Simulation summary

G0W0@r2SCAN gives MgAs2 (I4122) an electrons' onset of fast impact ionisation by G0W0 of 5 eV, a holes' onset of fast impact ionisation by G0W0 of 3.8 eV, a lifetime of electrons 15 eV above the conduction bottom by G0W0 of 0.45 fs and a calculated band gap by G0W0, as the ionisation rates use it of 1.72 eV. r2SCANh predicts that Ru2Si3 (Pbcn) has a volume of 14 Å³ per atom. Measurements on Ru2Si3 (Pbcn) find a volume of 13.45 Å³/atom (diffraction). r2SCAN+rVV10 predicts that iron zirconium iodide (FeZr$_3$I$_3$) (P2$_1$/m) (remark: the magnetic order is undecided) has a magnetic moment of 0.0 μB per atom. DFT (r2SCAN) gives thallium terbium telluride (TlTbTe$_4$) (P4/nbm) (remark: 4f moments left out) a magnetic moment of 0.0 μB per atom. the study of a defect (r2SCAN, against HSE06's band edges) gives interstitial Ag in Mg2ZnO3 (P-3m1) a defect's formation energy in mid-gap, under the growth that favours it of 6.47 eV and a mid-gap cost of interstitial Ag from its element of 6.47 eV. r2SCAN+rVV10 gives hafnium cobalt boride (HfCo$_3$B$_2$) (P6/mmm) a calculated band gap of 0.0 eV. MS2 predicts that intermetallic PdCu$_3$Ga$_8$ (Pm$\bar{3}$m) has a magnetic moment of 0.0 μB per atom. r2SCAN+rVV10 predicts that the (001) surface of KSmGeSe4 (P21) (remark: 4f levels left out) has a semilocal electron affinity of 2.13 eV and a semilocal ionisation energy of 4.16 eV. DFT (r2SCAN) gives Sc$_4$GeS$_3$ (I4/mmm) a bulk modulus of 98 GPa. band alignment in G0W0 (on r2SCAN's bands) gives chalcopyrite MgSnAs$_2$ (110) (against: GaAs) (remark: about 0.3 eV more on a face of like energy) a barrier for electrons from GaAs by G0W0 of -0.32 eV. DFT (r2SCAN) predicts that Pd3AgBe2 (P4/mmm) has a formation energy of -0.5 eV per atom. r2SCAN+U gives strontium manganese fluoride (SrMn$_2$F$_6$) (P$\bar{3}$1m) a density of 3.76 g/cm³ and an energy above competing phases of 37 meV/atom. DFT (r2SCAN) gives Ga$_2$Si$_2$O$_7$ (P2$_1$/c) a formation energy of -2.6 eV per atom. HSE06+D3 gives (NH$_4$)$_8$Sn(TeBr$_6$)$_3$Br$_6$ (Pm$\bar{3}$m) a formation energy of -0.6 eV per atom. hybrid DFT (HSE06) gives BaLa2ZnO5 (I4/mcm) a calculated least direct gap of 4.94 eV, a calculated band gap with spin-orbit coupling of 4.61 eV, a density of 6.76 g/cm³ and an energy above competing phases of 11 meV/atom. Measurements on it find an optical gap of 4.7 eV (roughly, from a Tauc plot for an indirect gap, at an unstated temperature, by diffuse reflectance, on a powder). a hydrogen-like model (on r2SCAN+rVV10's band mass) gives interstitial Ag in TeS2 (R-3m) (remark: a hydrogen-like estimate) a defect's donor level, below the conduction-band bottom of 0.00 eV. DFT (r2SCAN) predicts that YBrF2 (P21/m) has a magnetic moment of 0.0 μB per atom. mBJ gives 4H-zinc sulfide (P6$_3$mc) a calculated excess of the least direct gap over the band gap in mBJ of 0.00 eV. DFT (r2SCAN) gives manganese germanide (Mn$_2$Ge) (P6$_3$/mmc) a largest atomic moment of 3.69 μB, a magnetisation of 0.00 T, a size of the spin polarisation at Fermi level of 0.00 % and a lead of parallel spins over the best other order of -58 meV per magnetic atom. DFT (r2SCAN) predicts that the (103) surface plane of palladium gold hydride (Pd$_2$AuH$_2$) (I4/mmm) has an adsorption energy of whole H2 in r2SCAN of -0.15 eV. DFT (r2SCAN) gives NbMoBC (Cmcm) a density of 8.13 g/cm³, a cohesive energy of 7.10 eV/atom and a states at Fermi level of 0.288 per eV per atom. r2SCAN+rVV10 gives ordered HgSe$_{0.2}$S$_{0.8}$ (P3m1) a shear modulus of 13 GPa and a Young's modulus of 36 GPa. RPBE gives the (212) surface plane of palladium germanide (Pd$_{13}$Ge$_2$) (P$\bar{1}$) a work function of 4.8 eV. DFT (r2SCAN) gives Sc$_4$SbS$_3$ (10$\bar{1}$1) (P6$_3$/mmc) (remark: on the first side of (10−11), with the saddle 0.76 eV below the gas) a barrier to splitting gaseous NH3 in r2SCAN of 0.00 eV.